Computed values

formula	space group	case	expt.	method	calculated band gap [eV]
NbV₂Rh₃	No. 123	-	-	r²SCAN	0.00
Mg₂Zn₃STe₄	No. 160	-	-	HSE	1.61
Be₂Cd₂S₃Te	No. 160	-	-	DFT-LDA	0.92
ordered HgS₀.₇₅Te₀.₂₅	No. 115	in the Cd₄S₃Te lattice	-	PBEsol+D3	0.00
Ba2GaO3Br	P4/nmm	on the lattice of Ba2InO3Br	-	DD-r2SCANH	3.89
ScRhPtZn	No. 216	-	-	PBEsol+DMFT	0.00
Ta2VCrCo2	C2/m	-	-	optB88-vdW	0.00
ordered Ga₀.₂₅Al₀.₇₅N	No. 115	-	Ga0.25Al0.75N (alloy, wurtzite, P63mc): band gap 5.25 eV (film, 300 K, deep-UV photoluminescence)	evGW0@PBEsol	4.75
YGaCO	No. 166	-	-	HSE	1.57
Al₄InP₃Se₃	No. 25	-	-	DFT-LDA	1.01
MgScCu₂	No. 194	in the MgLaCu₂ lattice	-	GGA-PBEsol	0.00
ordered Sn₀.₂₅Si₀.₆₂₅Ge₀.₁₂₅	No. 6	-	-	DFT-LDA	0.00